First-principles data

At the MACE-MPA-0 (machine-learned potential) level, VMoFe (P4/nmm) shows a polycrystalline shear modulus in the Voigt-Reuss-Hill approximation of 100.2 GPa, an E_Hill of 266.6 GPa, a c11 of 376.2 GPa, a c12 of 186.2 GPa, a c13 of 203.6 GPa and a c33 of 433.9 GPa.
At the AM05+SOC level, FeMo4 (I4/m) shows a net magnetic moment μ of 0.48 μB per atom.
At the r2SCAN+D3(BJ) level, NbOCl2 (C2/m) shows a calculated Eg (direct) of 1.021 eV.
At the r2SCAN level, AlNi12Si3 (P4/mmm) shows an E_form of -0.43 eV/atom.
According to r2SCAN, In5CoGd (P4/mmm) has a net magnetic moment μ of 1.00 μB per atom.
According to PBEsol, SnTi3 (Pm-3m) (+1.2% biaxial strain in the (110) plane) has a mean atomic volume of 17.7 Å^3/atom.
At the r2SCAN level, Mo2WV2 (R-3m) shows an E_form of -0.12 eV/atom.
At the PBEsol level, Co5Mo (Cmmm) shows a net magnetic moment μ of 0.66 μB per atom.
According to PET-MAD-S 1.6 (machine-learned potential), TiCu2BeTe4 (I-4) has an E_form of -0.36 eV/atom.
According to r2SCAN, Si13C (Imm2) has an a of 3.732 Å, a b-axis lattice constant of 26.30 Å, a c-axis length of 5.275 Å, a density of 2.419 g/cc and a mean NN distance of 2.224 Å.
At the SCAN level, InPd7 (I4/mmm) (at 2.5 GPa) shows a calculated VBM–CBM gap of 0.00 eV.
According to PET-MAD-S 1.6 (machine-learned potential), CuHg2InS4 (Cm) (remark: without LO-TO splitting) has a top zone-centre optical mode of 316 cm-1.
According to LDA, Mg6Si2NF (Fm-3m) (+1.6% biaxial strain in the (111) plane) has an E(ε) − E(0) of 3.562 meV atom⁻¹ and an average in-plane stress (tensile positive) of 2.414 GPa.
According to r2SCAN, ZnLiRbS2 (I-4m2) has a bulk elastic modulus of 34 GPa.
According to r2SCAN+rVV10, Sn5Te6 (R-3m) has an E_form of -0.27 eV/atom.
At the GFN1-xTB (tight binding) level, Zr2WNbS8 (P3m1) (at 0.5 GPa) shows a calculated VBM–CBM gap of 0.00 eV.
At the HSE06 level, Pb2NaYS4 (P2/m) shows a mean bond length between the Pb site and its 6 nearest neighbours of 2.978 Å.
At the HSEsol level, ordered Sn0.6Ge0.4 (Cm) shows a calculated VBM–CBM gap of 0.00 eV.
At the r2SCAN level, SnCdCl6 (R-3) (on the lattice of CdRhCl6) shows a median ħω of optical transitions of 8.876 eV.
According to mBEEF, Cd2YbP2 (P-3m1) (remark: 4f levels left out) has a calculated Eg (direct) of 1.462 eV.
At the HSE06 level, Pd8Cr (I4/mmm) (spins alternating (101) planes) shows a net magnetic moment μ of 0.23 μB per atom.
At the PBEsol level, Au5Mn (Pmmn) (-1.2% biaxial strain in the (100) plane) shows a mean atomic volume of 16.5 Å^3/atom.
At the B1WC level, TaO2 (I41/a) shows a calculated VBM–CBM gap of 1.40 eV. Experiment gives TaO2 (P42/mnm) a band gap of 0.3 eV (film, spectroscopic ellipsometry).
At the SevenNet-l3i5 (machine-learned potential) level, LaNaK2F6 (I4/m) (-1.5% biaxial strain in the (001) plane) shows an E(ε) − E(0) of 1.329 meV atom⁻¹ and an average in-plane stress (tensile positive) of -0.781 GPa.